DFT results

* SnIn$_{2}$CdSb$_{4}$ (Cm), +1.5% isotropic strain within the (001) plane: DFT (PBEsol) longest distance from Cd to its first shell of neighbours 2.854 Å, strain normal to the (001) plane -1.513 %
* BaPbZr2O6 (Pmm2): DFT (PBEsol) lattice constant a 4.160 Å, lattice constant b 8.311 Å, lattice constant c 4.196 Å, density 7.131 g/cm³, mean distance to the nearest neighbour 2.175 Å, shortest distance from O to its first shell of neighbours 2.004 Å
* MoAgCsS$_{4}$ (F$\bar{4}$3m): vdW-DF-cx (remark: doubtful: it includes the strain energy of another functional's geometry) formation energy -0.5 eV/atom
* hcp Au (P63/mmc), +3.6% shear strain between [1-100] and [0001]: DFT (PBE) lowest optical phonon at the zone centre (negative if imaginary) 32.08 cm⁻¹
* B3 AlSb: PBE+D4 energy relative to the wurtzite structure -6.81 meV/atom
* Ga$_{2}$CaH$_{2}$ (P$\bar{3}$m1), same cell size and shape as BaGa$_{2}$H$_{2}$: r2SCAN meta-GGA (remark: doubtful) mean distance to the nearest neighbour 1.899 Å
* LaZn2 (Imma), +0.8% biaxial strain in the (001) plane: r2SCAN meta-GGA lattice constant a 4.711 Å, lattice constant b 7.683 Å, lattice constant c 7.349 Å, density 6.734 g/cm³, mean distance to the nearest neighbour 2.784 Å, shortest distance from La to its first shell of neighbours 3.151 Å; vs expt.: LaZn2 (Imma): a = 4.677, b = 7.615, c = 7.749 Å (diffraction, on the paper's own axes)
* AlGa$_{2}$N$_{3}$ (Imm2), uniaxial strain ∥ [010]: +2%: r2SCAN meta-GGA volume 11 Å³/atom